First-principles data

## tetragonal manganese tetraboride (No. 137)
DFT (r2SCAN) results
average volume per atom: 7.1 A^3/atom
expt.: MnB4 (C2/m): volume = 7.33 Å³/atom (diffraction)

## orthorhombic MgZnSb4 (No. 22)
DFT (r2SCAN) results
bulk elastic modulus: 35 GPa

## orthorhombic Cs5SiBiAs2(1 0 2) slab (No. 62)
DFT (r2SCAN) results
specific surface energy: 0.22 J m⁻²

## orthorhombic samarium disulfide (No. 71)
DFT (r2SCAN) results
enthalpy of formation: -2.00 eV/atom

## Gd3Co8 (Im-3m)
a learned potential, quasi-harmonic to first order, on a structure that the potential relaxed and DFT didn't results
thermal expansion coefficient along the c axis at 300 K from a machine-learned potential: 10.9 10⁻⁶/K

## Ti4NbN4 (I4/m), spin-orbit: if heavy
r2SCAN with the coupling to phonons results
r2SCAN electronic specific heat coefficient γ, including any spin-orbit correction: 13.28 mJ/(mol K²)

## orthorhombic LiAg2SbSeS3 (No. 31)
DFT (r2SCAN) results
average volume per atom: 24.3 A^3/atom

## orthorhombic ScCoB2 (No. 63), spin-orbit: if heavy
r2SCAN with the coupling to phonons results
r2SCAN electronic specific heat coefficient γ, including any spin-orbit correction: 5.50 mJ/(mol K²)